First-principles data

crystal; symmetry; experiment; theory; result
defect chalcopyrite ZnIn2Te4; -; -; r2SCAN, of the electrons alone, at long wavelengths; "linear birefringence 0.030; optical index n 2.956"
BiSnSe2Br; C2/m; -; r2SCAN, of the electrons alone, at long wavelengths; "linear birefringence 0.808; optical index n 3.718"
KCuZrSe3; Cmcm, #63; -; r2SCAN, of the electrons alone, at long wavelengths; linear birefringence 1.130
LaBiO2Te; Cmcm; -; r2SCAN, of the electrons alone, at long wavelengths; "linear birefringence 0.213; optical index n 2.873"
ordered CsSn0.5Ge0.5Cl3; R3m, #160; -; r2SCAN, of the electrons alone; "linear birefringence 0.062; optical index n 2.047"
LiCoO2; P63/mmc, #194; -; r2SCAN+U, of the electrons alone, at long wavelengths; "linear birefringence 0.548; optical index n 2.281"
RbPb3O3F3; R3, #146; -; r2SCAN, of the electrons alone, at long wavelengths; "linear birefringence 0.211; optical index n 2.203"
NaCuZnTe2; I-4m2, #119; -; r2SCAN, of the electrons alone, at long wavelengths; "linear birefringence 0.109; optical index n 2.738"
KLaPdO3; C2/m, #12; -; r2SCAN, of the electrons alone; "linear birefringence 0.518; optical index n 2.275"
KVCl6; C2/c, #15; -; r2SCAN, of the electrons alone, at long wavelengths; "linear birefringence 0.221; optical index n 2.427"
DySCl; Pmmn, #59; -; r2SCAN, of the electrons alone, at long wavelengths; "linear birefringence 0.338; optical index n 2.047"
rhombohedral CsGeCl3; R3m, #160; -; r2SCAN, of the electrons alone, at long wavelengths; "linear birefringence 0.048; optical index n 1.978"
Na3AsS3; P213, #198; -; r2SCAN, of the electrons alone, at long wavelengths; "linear birefringence 0.000; optical index n 2.061"
CuAlGe2As4; I-4; -; r2SCAN, of the electrons alone, at long wavelengths; "linear birefringence 0.066; optical index n 3.890"
TlPb2S2Br; C2/m; -; r2SCAN, of the electrons alone; "linear birefringence 0.215; optical index n 2.903"
half-Heusler LiCdP; F-43m, #216; -; HSE06, of the electrons alone, at long wavelengths; "linear birefringence 0.000; optical index n 2.970"
BaC4O4; I4/mcm, #140; -; r2SCAN, of the electrons alone, at long wavelengths; "linear birefringence 0.198; optical index n 1.780"
ordered W0.5Mo0.5O3; P1, #1; -; r2SCAN, of the electrons alone, at long wavelengths; "linear birefringence 0.360; optical index n 2.347"
LiLaO2; P4/nmm, #129; -; r2SCAN, of the electrons alone; "linear birefringence 0.021; optical index n 2.095"
Hg2GeSe4; I-4, #82; -; r2SCAN, of the electrons alone, at long wavelengths; "linear birefringence 0.112; optical index n 3.071"
2H-WS2; -; size of the birefringence = 1.31 (roughly, optically negative, for light of 1,550 nm, by spectroscopic ellipsometry, on exfoliated multilayer flakes), refractive index = 3.75 (at 1550 nm, in the basal plane, spectroscopic ellipsometry); r2SCAN, of the electrons alone; "linear birefringence 1.311; optical index n 3.264"
BiSbSe2I2; P21/m, #11; -; r2SCAN, of the electrons alone; "linear birefringence 0.779; optical index n 3.081"
InSiTe3; R-3, #148; -; r2SCAN, of the electrons alone, at long wavelengths; "linear birefringence 0.649; optical index n 3.295"
KPb2SbTe4; C2/m; -; r2SCAN, of the electrons alone; "linear birefringence 0.920; optical index n 4.261"
Sc2SnSe4; Pnma, #62; -; r2SCAN, of the electrons alone, at long wavelengths; "linear birefringence 0.080; optical index n 3.246"
K2PdSb2; Cmcm, #63; -; r2SCAN, of the electrons alone, at long wavelengths; "linear birefringence 0.484; optical index n 3.138"
NaSnBr3; P63; -; r2SCAN, of the electrons alone, at long wavelengths; "linear birefringence 0.037; optical index n 2.083"
TlCuHfS3; Cmcm, #63; -; r2SCAN, of the electrons alone, at long wavelengths; "linear birefringence 0.375; optical index n 3.000"
MgAl2Se2S2; R-3m, #166; -; r2SCAN, of the electrons alone, at long wavelengths; "linear birefringence 0.092; optical index n 2.204"
PdGeS; Pca21, #29; -; r2SCAN, of the electrons alone, at long wavelengths; "linear birefringence 0.282; optical index n 4.641"
BaTi2O5; C2/m, #12; -; r2SCAN, of the electrons alone, at long wavelengths; "linear birefringence 0.147; optical index n 2.259"
NaCdPO4; Pnma, #62; -; r2SCAN, of the electrons alone, at long wavelengths; "linear birefringence 0.037; optical index n 1.668"